Simulation summary

Calculations on ordered Rb₀.₅Cs₀.₅ZnP in P3̄m1, trigonal with HSE06 hybrid DFT (remark: without LO-TO splitting) yield a top zone-centre optical mode of 309 cm⁻¹. Calculations on full-Heusler SnCo₂Mn with HSE06 hybrid DFT yield a net spin moment of 1.86 μB per atom. In experiments on SnCo2Mn (Fm-3m), the saturation moment per atom is 1.27 μB (saturation magnetisation). Calculations on InRb₂CsBrCl₃ in Pm, monoclinic with HSE06 hybrid DFT (remark: doubtful: the cell and its end members may not have kept one structure) yield an energy relative to the composition-weighted average of CsRb₂InBr₄ and CsRb₂InCl₄ in their P2/m forms of 4.864 meV atom⁻¹. Calculations on Ge₃Se in Cmcm, orthorhombic with HSEsol yield a calculated band-gap energy of 0.00 eV.